compound	space group	system	method	remark	result	lab value
LiFeS2O8	C2/m, no. 12	(100) plane strained biaxially by +0.75%	DFT (PBEsol)	-	unit-cell parameter a 7.930 Å; b 5.246 Å; unit-cell parameter c 6.747 Å; density 3.024 g cm⁻³; mean distance to the closest neighbouring atom 1.557 Å; minimum distance from S to its nearest neighbors 1.448 Å	-
KLaSn2O6	P4/mmm, no. 123	-	DFT (PBEsol)	doubtful	directionally averaged hole effective mass (harmonic mean) 1.991 m0	-
MgZn3O4	P3m1, no. 156	-	rigid-ion Morse (force field)	without LO-TO splitting	ω_max(Γ) 678 1/cm	-
Ta2O5	Cmmm, no. 65	+4.5% uniaxial deformation along [100]	SevenNet-0 (machine-learned potential)	-	cell volume per atom 14.5 A^3/atom	unstrained Ta2O5 (Pmmm): volume 12.73 Å³/atom (diffraction)
Pb2AlTaO6	P4/mmm, no. 123	-	HSE06@PBE	-	computed E_gap 2.82 eV	-
Al2AsP	P-4m2, no. 115	-	DFT (PBEsol)	-	computed E_gap 1.15 eV	-
NaLi2F3	P2/m	+1% biaxial strain in the (010) plane	DFT-LDA	-	computed minimum direct energy gap 7.222 eV	-
siderite (FeCO3)	R-3c	-	optB88-vdW	not the ground state	largest single-site spin moment (m_max) 3.590 Bohr magnetons	ordered moment 5 μB (calcite type, for Fe, neutron diffraction)
In2AsSb	C222, no. 21	-0.5% uniaxial deformation along [100]	DFT (PBE)	-	unit-cell parameter a 3.168 Å; b 8.066 Å; unit-cell parameter c 8.083 Å; density 6.854 g cm⁻³; mean distance to the closest neighbouring atom 2.920 Å; minimum distance from In to its nearest neighbors 2.875 Å	-
Bi2OSCl2	P-4m2	-	DFT-LDA	-	directionally averaged hole effective mass (harmonic mean) 0.720 m0	-
GaAlN2O8	C2	-	DFT (PBEsol)	-	computed minimum direct energy gap 4.218 eV	-
EuZnAlP2	P2/m	-	DFT (PBE)	-	enthalpy of formation -0.71 eV per atom	-
MgO	-	-	DFT (PBE)	without LO-TO splitting	ω_max(Γ) 366 1/cm	highest zone-centre phonon 396 cm⁻¹ (rocksalt, single crystal, 300 K, infrared spectroscopic ellipsometry)
In3GaAlAs5	R3m, no. 160	cell parameters taken from In3GaAlP5	r2SCAN meta-GGA	-	conduction-band effective mass 0.09 m0	-
BaCaSn2O6	P4/mmm, no. 123	-	DFT (PBE)	-	enthalpy of formation -2.12 eV per atom	-
Zr2CN	P4/mmm, no. 123	-	DFT (PBE)	-	N(E) within ~0.2 eV of EF 0.253 states/eV per atom; avg. Fermi velocity vF 8.037 10⁵ m/s	-